First-principles data

SiO2 (silica) (P6_422), +1.6% biaxial strain in the (0001) plane by Vashishta (force field) -> lowest zone-centre optic mode frequency (negative when imaginary) -94.05 cm-1
Nb5Pt3Si8 (Pm) by PET-OMAD-S (machine-learned potential) -> lowest zone-centre optic mode frequency (negative when imaginary) 56.62 cm-1
WNbCSi (R3m) by SevenNet-l3i5 (machine-learned potential) -> lowest zone-centre optic mode frequency (negative when imaginary) 129.6 cm-1
HfSnO4 (Cmmm), +1.5% shear strain between [010] and [001] by PBEsol -> lowest zone-centre optic mode frequency (negative when imaginary) 119.0 cm-1
wurtzite indium nitride (P6_3mc), -1.5% biaxial strain in the (0001) plane by MACE-MPA-0 (machine-learned potential) -> lowest zone-centre optic mode frequency (negative when imaginary) 88.48 cm-1
Ga2AlSbAs2 (P3m1) by LDA -> lowest zone-centre optic mode frequency (negative when imaginary) 49.30 cm-1
NbMo (Cmmm), -3% biaxial strain in the (001) plane by PBEsol (remark: doubtful: differences from other cells or methods may come from unequal k-meshes, smearings or other settings) -> lowest zone-centre optic mode frequency (negative when imaginary) 175.7 cm-1
VTaSi2 (Pmmm) by PBE -> lowest zone-centre optic mode frequency (negative when imaginary) -117.3 cm-1
PrN (praseodymium nitride) (Fm-3m), -0.5% biaxial strain in the (001) plane by PBEsol -> lowest zone-centre optic mode frequency (negative when imaginary) 259.4 cm-1
hexagonal-diamond germanium (P6_3/mmc), +1.5% biaxial strain in the (0001) plane, other dimensions held by GFN1-xTB (tight binding) -> lowest zone-centre optic mode frequency (negative when imaginary) 50.96 cm-1
TiNb2Si6 (C222) by PET-OMat-S (machine-learned potential) -> lowest zone-centre optic mode frequency (negative when imaginary) 134.3 cm-1
Cs3Cl2Br (Immm) by PET-OMat-S+D3(BJ) (machine-learned potential) -> lowest zone-centre optic mode frequency (negative when imaginary) 39.60 cm-1
TiReSi (P-62m), +2% uniaxial strain along [0001] by r2SCAN -> lowest zone-centre optic mode frequency (negative when imaginary) 147.6 cm-1
AlB2-type yttrium diboride (P6/mmm) by PBE -> lowest zone-centre optic mode frequency (negative when imaginary) 353.2 cm-1
CsMgBr3 (cesium magnesium bromide) (P6_3/mmc) by PBE -> lowest zone-centre optic mode frequency (negative when imaginary) 22.47 cm-1, mean high-frequency relative permittivity 2.960, n∞ (orientational average) 1.720, signed birefringence (nε − nω) 0.027
VFeSb (F-43m), on the lattice of NbFeSb by PBEsol -> lowest zone-centre optic mode frequency (negative when imaginary) 184.8 cm-1
ordered CdS0.5Se0.5 (P3m1), at 1.5 GPa by PBE+D4 -> lowest zone-centre optic mode frequency (negative when imaginary) 26.98 cm-1
TaN (tantalum nitride) (P6_3/mmc), -4.5% biaxial strain in the (0001) plane by r2SCAN -> lowest zone-centre optic mode frequency (negative when imaginary) 154.9 cm-1
CuBiPCl (P3m1) by PET-MAD-S 1.6+D3(BJ) (machine-learned potential) -> lowest zone-centre optic mode frequency (negative when imaginary) 52.49 cm-1
CdAs2 (I4122) by PBEsol -> lowest zone-centre optic mode frequency (negative when imaginary) 47.61 cm-1
ordered PbZr0.5Ti0.5O3 (P4mm), -3% biaxial strain in the (100) plane, other dimensions held by PBEsol -> lowest zone-centre optic mode frequency (negative when imaginary) -67.24 cm-1, mean high-frequency relative permittivity 6.848, n∞ (orientational average) 2.617 [lab value: PbZr0.5Ti0.5O3 (alloy, P4mm): refractive index 2.54 (film, ellipsometry at 633 nm); PbZr0.5Ti0.5O3 (perovskite, P4mm): electronic permittivity 5.64 (film, spectroscopic ellipsometry)]
ordered W0.25Mo0.75S2 (Pmm2) by PET-OMAD-S+D3(BJ) (machine-learned potential) -> lowest zone-centre optic mode frequency (negative when imaginary) 37.70 cm-1
ilmenite-type magnesium metasilicate by PBE -> lowest zone-centre optic mode frequency (negative when imaginary) 271.0 cm-1, mean high-frequency relative permittivity 3.152, n∞ (orientational average) 1.776 [lab value: MgSiO3 (Pbca): electronic permittivity 2.66 (along c, 60 K, polarised infrared reflectance); MgSiO3 (clinoenstatite, P21/c): refractive index 1.66 (at 589 nm)]
ScAlBN3 (P3m1) by PET-OMat-S (machine-learned potential) -> lowest zone-centre optic mode frequency (negative when imaginary) -45.95 cm-1
AlBN2 (R3m) by PBE -> lowest zone-centre optic mode frequency (negative when imaginary) 305.8 cm-1
L10 NiFe, -2% biaxial strain in the (001) plane by EAM (force field) -> lowest zone-centre optic mode frequency (negative when imaginary) 356.2 cm-1
CrCl3 (chromium(III) chloride), freestanding sheet, +3% biaxial strain in its plane by PBE -> lowest zone-centre optic mode frequency (negative when imaginary) 99.91 cm-1
ordered MgSn0.5Si0.5O3 (R3), +3.6% uniaxial strain along [0001] by PBE -> lowest zone-centre optic mode frequency (negative when imaginary) 179.1 cm-1, mean high-frequency relative permittivity 3.562, n∞ (orientational average) 1.887, signed birefringence (nε − nω) -0.094
NiIn2 (Fm-3m) by AM05 -> lowest zone-centre optic mode frequency (negative when imaginary) 141.7 cm-1
PdNiTe2Se2 (P2/m) by PET-OMat-S (machine-learned potential) -> lowest zone-centre optic mode frequency (negative when imaginary) 65.86 cm-1
OsAl2 (I4/mmm), +0.8% biaxial strain in the (001) plane by PET-OMAD-S (machine-learned potential) -> lowest zone-centre optic mode frequency (negative when imaginary) 242.9 cm-1
Ga4PN3 (P-43m), at 15 GPa by PBE+D3(BJ) -> lowest zone-centre optic mode frequency (negative when imaginary) 176.3 cm-1